Simulation summary

tetragonal tungstic oxide in P4/nmm, tetragonal | DFT-LDA (remark: doubtful: it includes the strain energy of another functional's geometry) | formation energy per atom: -2.48 eV/atom; vs observed: WO3 (monoclinic, P21/c): formation enthalpy -842.7 kJ/mol, or -2.184 eV/atom (298 K)
LaAgCuAl3 in P-6m2 | DFT-LDA (remark: doubtful: it includes the strain energy of another functional's geometry) | formation energy per atom: -0.42 eV/atom
bct elemental silicon in I4/mmm, tetragonal, +0.75% uniaxial strain along [001] | WC | volume: 21.6 Å³/atom; vs observed: unstrained Si (Fd-3m): volume 20.02 Å³/atom (298 K, diffraction)
tetragonal MgHfZrIn₃ in I4/mmm, tetragonal | optB86b-vdW | density of states N(E) averaged over approximately EF ± 0.4 eV: 0.565 states/eV per atom